In experiments on ScNbO4 (P2/c), the band gap is 4.8 eV (monoclinic wolframite-type, powder, UV-vis diffuse reflectance). With HSEsol, we obtain for wolframite-type ScNbO₄ (P2/c, no. 13) a theoretical Eg (direct) of 5.022 eV. Calculations on tetragonal Na₄BaS₂Cl₂ (P4/mmm, no. 123) with HSE06@PBE yield a theoretical Eg (direct) of 3.447 eV. With rev-vdW-DF2, we obtain for MgSnO2 (P4mm) a theoretical Eg (direct) of 1.775 eV. Calculations on orthorhombic Ge₃N₂O₃ (Cmc2₁, no. 36) with LDA yield a theoretical Eg (direct) of 1.230 eV. With AM05, we obtain for GeSiO4 (Cmmm) a theoretical Eg (direct) of 2.543 eV. Experiment gives WSSe (alloy, P63/mmc) an optical gap of 1.77 eV (1 layer, micro-photoluminescence peak). Calculations on rhombohedral WSSe (R3m, no. 160) with r2SCAN+rVV10 yield a theoretical Eg (direct) of 1.932 eV. Calculations on CuAu-ordered Ga₀.₅Al₀.₅As (P4̄m2, no. 115) (uniaxial [001] strain of +2%) with HSE06@PBE yield a theoretical Eg (direct) of 1.916 eV. Calculations on trigonal ordered Cd₀.₅Zn₀.₅S₀.₇₅Se₀.₂₅ (P3m1, no. 156) with LDA (VWN) yield a theoretical Eg (direct) of 0.923 eV. Calculations on rhombohedral In₆WO₁₂ (R3̄, no. 148) (+4.5% biaxial strain parallel to (0001), zero out-of-plane strain) with GGA-PBEsol yield a theoretical Eg (direct) of 1.508 eV. With GGA-PBE, we obtain for monoclinic ordered YSc₀.₅In₀.₅N₂ (Cm, no. 8) (+1% equibiaxial strain in (001)) a theoretical Eg (direct) of 1.340 eV. Measurements on unstrained TaO2F (perovskite-type with empty A site, Pm-3m) find a band gap of 4.1 eV (powder, diffuse reflectance). Calculations on TaO2F (P42/mmc) (-1.5% biaxial strain in the (001) plane) with HSE06@PBE yield a theoretical Eg (direct) of 4.424 eV. As measured, SiO2 (P42/mnm) at ambient pressure has an optical gap of 8.75 eV (single crystal, 290 K, optical absorption threshold). With GLLB-SC, we obtain for stishovite (SiO2) (P42/mnm) (at 12 GPa) a theoretical Eg (direct) of 8.954 eV.